When K4H3Br in Pmmm is calculated with DFT-PBEsol, the bulk modulus is 15 GPa. When In3AlP3Sb in Cm is calculated with DFT-HSE06 (remark: without LO-TO splitting), the highest zone-center phonon is 402 cm-1. When monoclinic Ge1 Y5 in C2/m is calculated with PET-OMat-S (machine-learned potential) (remark: doubtful), the volume is 30 Å³/atom. When rhombohedral Al4 As7 Ga4 N1 in R3m is calculated with DFT-PBEsol, the theoretical band gap is 0.0 eV. When NbAg2 in P6/mmm is calculated with DFT-r2SCAN, the volume is 17 Å³/atom. When zinc-blende MgTe is calculated with DFT-HSE06, the theoretical band gap is 3.3 eV. Experiment gives MgTe (F-43m) a band gap of 3.6 eV. We ran DFT-r2SCAN on cubic ordered MgS0.25Se0.75 in Pm-3m (-1.6% [110] uniaxial strain) (remark: without LO-TO splitting) and found that its highest zone-center phonon is 249 cm-1. When trigonal As1 Ca1 Mg2 Sb1 in P3m1 is calculated with PET-OMAD-S (machine-learned potential), the volume is 25 Å³/atom. When Zr4AuInN2 in P-6m2 is calculated with MS-B86bl, the volume is 17 Å³/atom. When AlB2-type CrB2 is calculated with LAK, the volume is 8 Å³/atom. Measurements on it find a volume of 7.82 Å³/atom (diffraction). When tetragonal B1 Ge1 Li1 O4 in I-4 is calculated with MACE-MPA-0+D3(BJ) (machine-learned potential), the volume is 10 Å³/atom. Experiment gives B1 Ge1 Li1 O4 (I-4) a volume of 9.99 Å³/atom (diffraction). We ran optPBE-vdW on trigonal Ge1 Sb4 Se7 in P-3m1 ([1-100]–[0001] shear strain: +1.5%) (remark: without LO-TO splitting) and found that its highest zone-center phonon is 199 cm-1. We ran LMBJ on monoclinic Al3 Ga1 Sb2 Sn1 Te1 in Cm and found that its hole mass (harmonic mean over directions) is 0.237 m_e. When monoclinic F2 N2 Zn1 in C2/m (at 1 GPa) is calculated with r2SCAN+D3(BJ), the volume is 13 Å³/atom. When CaGeO3 perovskite in Pnma is calculated with SevenNet-l3i5 (machine-learned potential), the volume is 11 Å³/atom. Experimentally, it has a volume of 10.32 Å³/atom (diffraction). We ran PBEsol+DMFT on hexagonal Mn2 N1 in P63/mmc (at 6 GPa) and found that its largest lasting moment of a d shell in the paramagnet is 0.355 μB, its largest instantaneous moment of a d shell is 2.009 μB and its mass enhancement of the quasiparticles is 1.475. When BaLaZn2Sn2 in P-3m1 is calculated with PET-OMat-S (machine-learned potential), the volume is 29 Å³/atom. When PdPtSn2S8 in P-1 is calculated with r2SCAN+rVV10, the electron effective mass is 0.58 m_e. We ran evGW0@r2SCAN on thiogallate-type CdAl2Se4 (constrained to the MgAl2Se4 lattice) and found that its theoretical smallest direct gap is 3.704 eV. In experiments on unstrained CdAl2Se4 (I-4), the band gap is 3.08 eV (13 K, optical energy gap). We ran r2SCAN+rVV10 on monoclinic Hf2 Te6 Ti1 in C2/m and found that its theoretical band gap is 0.0 eV. When hexagonal Mo1 N2 Zn1 in P63/mmc (+0.5% equibiaxial strain in (0001)) is calculated with AM05, the volume is 10 Å³/atom. When ZnRuGa in Pmmm is calculated with DFT-PBEsol, the bulk modulus is 137 GPa. When rhombohedral Cr1 Mn3 Ta2 in R-3m is calculated with PBEsol+SOC, the theoretical band gap is 0.0 eV. When tetragonal N1 Zr2 in P42/mnm is calculated with DFT-PBEsol, the resistivity from phonons at 300 K (in the basal plane) is 32.02 μΩ cm, the resistivity from phonons at 300 K (along c) is 14.18 μΩ cm, the electron-phonon coupling constant λ is 0.362 and the electrons' mean free path at 300 K is 7.203 nm.